At the r²SCAN+DMFT at 600 K with a fixed double counting level, filled skutterudite LaFe₄Sb₁₂ shows a percentage of magnetic-ion-derived states at the poorer edge of the DMFT gap E_g, reported as 0 if E_g is zero or set by a wide band of 0.00 %.
At the DFT-r2SCAN level, G-phase Ta₆Co₁₆Ge₇ shows a magnetization M of 0.0 μ_B/atom.
According to DFT-r2SCAN, Al1 Ni1 V1 [P4mm, No. 99] (remark: the magnetic order is undecided) has a magnetization M of 0.2 μ_B/atom.
According to GW (G0W0 from r²SCAN), ordered Mg₀.₈Zn₀.₂O [C2/m, No. 12] has a calculated energy gap of 6.5 eV.
According to DFT-r2SCAN, X2 phase yttrium orthosilicate has a mean atomic volume of 13 Å3/atom. In the lab, Y2SiO5 (C2/c) shows a volume of 13.83 Å³/atom (diffraction).
At the derived from the RPA on the spins' coupling (on r²SCAN+U's orbitals) level, Ca2 F6 Mn1 [P4₂/mnm, No. 136] (remark: too small to rank the orders) shows an energy gain of the best antiparallel spin arrangement over parallel alignment in the random phase approximation of 0.0 meV per magnetic atom.
According to r²SCAN+rVV10, N3 Sc2 Y1 [P3̄m1, No. 164] has a magnetization M of 0.0 μ_B/atom.
At the DFT-r2SCAN level, the (111) surface of CaRh [Pm-3m] shows a specific surface energy of 0.9 J m-2.
At the r²SCAN+U level, Li1 Ni1 O4 Sn1 [Imma, No. 74] shows a magnetization M of 0.1 μ_B/atom.
At the r²SCAN+rVV10 level, rhombohedral bismuth telluride (without spin polarization) shows an E_form of -0.3 eV/atom. Experiment gives Bi2Te3 (R-3m) a formation enthalpy of -77.4 kJ/mol (298 K).
According to DFT-r2SCAN, In1 O8 P2 Y1 [I4̄m2, No. 119] has a bulk modulus B_0 of 152 GPa.
According to derived from diffusion Monte Carlo on cohesion (with LDA's fixed nodes) and from the RPA on formation and cohesion (on r²SCAN's orbitals), Ba2Ca2P2O [I4/mmm] has a RPA underestimation of the cohesive energy of 0.06 eV/atom.
According to DFT-r2SCAN, Ni9 Sn2 V1 [P4/mmm, No. 123] has a calculated density of 9.44 g/cm³, a decomposition energy (negative if stable) of 6 meV per atom, an E_coh per atom of 4.58 eV/atom and a D(E_F) of 0.39 per eV per atom.
According to diffusion Monte Carlo on cohesion (with LDA's fixed nodes, against r²SCAN), Ca1 Li1 P1 [Pnma, No. 62] has a DMC correction to the cohesive energy of -0.10 eV/atom.
According to rev-vdW-DF2, Ge2 Te3 [P3̄1m, No. 162] has a mean atomic volume of 30 Å3/atom.
According to DFT-r2SCAN, the (0001) surface of Mn2Pd3CuIn2 [R3m] has a specific surface energy of 1.4 J m-2.
According to r²SCAN+D4, a P4 Se5(012) slab [Pna2₁, No. 33] has a specific surface energy of 0.2 J m-2.
At the HSEsol level, ordered Cs₀.₇₅Na₀.₂₅Pb [Cmcm, No. 63] shows a calculated lowest direct bandgap of 1.12 eV, a calculated band gap in the presence of spin-orbit coupling of 0.76 eV and a calculated density of 5.96 g/cm³.
At the DFT-r2SCAN level, BaSiTeO6 [P312] shows an E_form of -2.3 eV/atom.
At the DFT-r2SCAN level, zincblende magnesium telluride shows a magnetization M of 0.0 μ_B/atom.
At the DFT-r2SCAN level, Ga1 Mg2 N4 Sb1 [Pc, No. 7] shows a G-modulus of 75 GPa and an E of 192 GPa.
According to DFT-r2SCAN, TlInS2 [R-3m] has an E_form of -0.7 eV/atom.
At the DFT-r2SCAN level, Ba2 Ca1 P6 Si4 [P2₁/m, No. 11] (without spin polarization) shows a mean atomic volume of 23 Å3/atom.
According to DFT-r2SCAN, Co1 Fe1 Y1 [Imma, No. 74] has a mean atomic volume of 16 Å3/atom.